Calculated properties

When monoclinic Ca₂HfBiO₆ [C2/m] is calculated with r²SCAN, the volume per atom is 13.8 Å³ per atom. We ran PBEsol+D3(BJ) on CsCuBr2 [P4/nmm] and found that its volume per atom is 28.5 Å³ per atom. When rhombohedral ordered Sn₀.₅Si₀.₅Pb₆ [R3m] is calculated with PBEsol, the volume per atom is 39.0 Å³ per atom. We ran HSE06 on Zn3HgSe4 [Pmm2] (Pm order) and found that its volume per atom is 24.6 Å³ per atom. When TaCuTe5 [Cmcm] is calculated with rVV10, the volume per atom is 28.7 Å³ per atom. When rhombohedral TaNi₄ [R3̄m] is calculated with PET-OMat-S (machine-learned potential), the volume per atom is 12.6 Å³ per atom. When monoclinic TlSeS [P2₁/c] (at 3 GPa) is calculated with rev-vdW-DF2, the volume per atom is 25.0 Å³ per atom. We ran HSE06 on tetragonal BaTa₇O₉ [P4/mmm] and found that its volume per atom is 12.8 Å³ per atom. When monoclinic ordered CdSe₀.₁₂₅S₀.₃₇₅Te₀.₅ [Pm] (at 4 GPa) is calculated with r²SCAN, the volume per atom is 28.4 Å³ per atom. When monoclinic C₆Cl₂P₂S₄ [P2₁/c] is calculated with r2SCAN+D3(BJ), the volume per atom is 20.0 Å³ per atom. We ran SevenNet-0 (machine-learned potential) on tetragonal FeCo₂Ni [I4̄m2] (+0.8% biaxial strain in the (001) plane) and found that its volume per atom is 11.1 Å³ per atom. When trigonal ordered In₀.₂₅Al₀.₇₅P₀.₆₂₅As₀.₃₇₅ [P3m1] is calculated with PBEsol, the volume per atom is 22.5 Å³ per atom. We ran PBEsol on rhombohedral palladium trifluoride [R3̄c] (+1.2% biaxial strain in the (10-10) plane) and found that its volume per atom is 13.3 Å³ per atom. When unstrained PdF3 (R-3c) is measured, the volume is 12.78 Å³/atom (diffraction). We ran rev-vdW-DF2 on monoclinic nitrogen [C2/c] (at 2 GPa) and found that its volume per atom is 16.0 Å³ per atom. We ran HSE06 on tetragonal NaCdPS₄ [I4̄] and found that its volume per atom is 27.0 Å³ per atom. When monoclinic Ca₂ZnNSb [P2₁/m] (+1% biaxial strain in the (100) plane) is calculated with r²SCAN, the volume per atom is 22.2 Å³ per atom. We ran PBEsol on rhombohedral HfTa₂Si₂C₅ [R3m] and found that its volume per atom is 12.8 Å³ per atom. When orthorhombic ordered LaPtSi₀.₅Ge₁.₅ [Amm2] (+3% uniaxial strain along [001]) is calculated with r²SCAN, the volume per atom is 21.0 Å³ per atom. When HfTa7 [P4/mmm] is calculated with GAM, the volume per atom is 18.8 Å³ per atom. When triclinic BiSbSe₄ [P1̄] is calculated with PET-OMAD-S+D3(BJ) (machine-learned potential), the volume per atom is 25.5 Å³ per atom. When cubic VWMoMn [P4̄3m] is calculated with PBEsol, the volume per atom is 13.6 Å³ per atom. We ran LDA on trigonal K₂SrPbSn₂O₇ [P3] and found that its volume per atom is 19.2 Å³ per atom. When tetragonal KAgGaBO₄ [I4̄] is calculated with SevenNet-l3i5 (machine-learned potential), the volume per atom is 12.4 Å³ per atom. When U4B3C5 [Pmm2] (+1.2% uniaxial strain along [100]) is calculated with r²SCAN, the volume per atom is 11.7 Å³ per atom. We ran HSE06 on orthorhombic cadmium aluminate [Imma] and found that its volume per atom is 10.5 Å³ per atom. We ran r²SCAN on orthorhombic ordered PbGe₀.₄Sn₀.₆ [Imm2] and found that its volume per atom is 35.9 Å³ per atom. We ran r²SCAN on Nb4Cu3 [I4/mmm] and found that its volume per atom is 15.4 Å³ per atom. When orthorhombic HfNiSi₃ [Cmmm] is calculated with r²SCAN, the volume per atom is 14.7 Å³ per atom. When InScGe2O7 [C2] (C2 order with 100% unlike pairs) is calculated with PBEsol, the volume per atom is 12.7 Å³ per atom. When Pb3SeTe2 [I4/mmm] (at 3 GPa) is calculated with BEEF-vdW, the volume per atom is 32.4 Å³ per atom. When Ta11Cr [Cmmm] is calculated with MACE-MPA-0 (machine-learned potential), the volume per atom is 17.6 Å³ per atom. When VTi2Si3C6 [P3m1] (-1% uniaxial strain along [11-20]) is calculated with PBEsol, the volume per atom is 11.3 Å³ per atom.